{"formula": "body-centered cubic Mo", "xc": "revTPSS", "electronic density of states near the Fermi level (within about 0.2 eV) [states/eV per atom]": 0.598, "average Fermi velocity [10⁵ m/s]": 8.071, "polycrystalline shear modulus in the Voigt-Reuss-Hill approximation [GPa]": 134.1, "modulus of elasticity (Hill average) [GPa]": 347.7, "elastic tensor component C11 [GPa]": 500.1, "elastic tensor component C12 [GPa]": 176.4, "measured": "shear modulus = 120 GPa (polycrystal, arc-cast), Young's modulus = 324 GPa (bcc, 298 K), C11 = 465 GPa (bcc, single crystal), C12 = 176 GPa (single crystal, 293 K, ultrasonic)"}
{"formula": "wurtzite BP", "sg": "P63mc", "xc": "PW91", "remark": "without LO-TO splitting", "highest phonon wavenumber at q = 0 (without LO–TO splitting) [1/cm]": 796, "measured": "BP (zinc blende, F-43m): highest zone-centre phonon = 794 cm⁻¹ (300 K, Raman scattering)"}
{"formula": "AuRb3O2", "sg": "R-3c", "xc": "HSE03", "calculated band gap [eV]": 3.0}
{"formula": "CuGaInO4", "sg": "R3m", "case": "+2% uniaxial strain along [0001]", "xc": "PW91", "electronic density of states near the Fermi level (within about 0.2 eV) [states/eV per atom]": 0.377, "spin polarization P close to the Fermi level [%]": -81.91, "maximum local spin moment [μB]": 0.602}
{"formula": "ScInGe2Al2O8", "sg": "Pm", "case": "at 3 GPa", "xc": "PET-OMat-S (machine-learned potential)", "volume [Å³/atom]": 12}
{"formula": "L12 Pt3Fe", "sg": "Pm-3m", "xc": "PET-OMat-S (machine-learned potential)", "volume [Å³/atom]": 15, "measured": "volume = 14.42 Å³/atom (diffraction)"}
{"formula": "Ti2Te2P", "case": "two-dimensional (2D) nanosheet", "xc": "GGA-PBEsol", "formation energy [eV/atom]": -0.9}
{"formula": "NbTaLi2O6", "sg": "R3", "case": "+1.6% uniaxial strain along [1-100]", "xc": "PET-OMAD-S (machine-learned potential)", "strain energy E_s [meV per atom]": 1.438, "axial stress under uniaxial loading (tensile positive) [GPa]": 2.746}
{"formula": "BaSr2Zr3O9", "sg": "P4/mmm", "case": "on the lattice of BaSr2Ti3O9", "xc": "GGA-PBEsol", "electron effective mass m* [m_0]": 0.43}
{"formula": "Pb2TiSnO6", "sg": "P4/mmm", "xc": "GGA-PBEsol", "volume [Å³/atom]": 13}
{"formula": "Cr4OS3Cl4", "sg": "Pmm2", "case": "on the lattice of Cr4OS3Br4", "xc": "rev-vdW-DF2", "mean nearest-neighbor separation [angstrom]": 2.310, "avg. NN distance at the Cl site (2 neighbors) [angstrom]": 2.376}
{"formula": "GaB2N2As", "sg": "P3m1", "xc": "PET-OMAD-S (machine-learned potential)", "formation energy [eV/atom]": -0.3}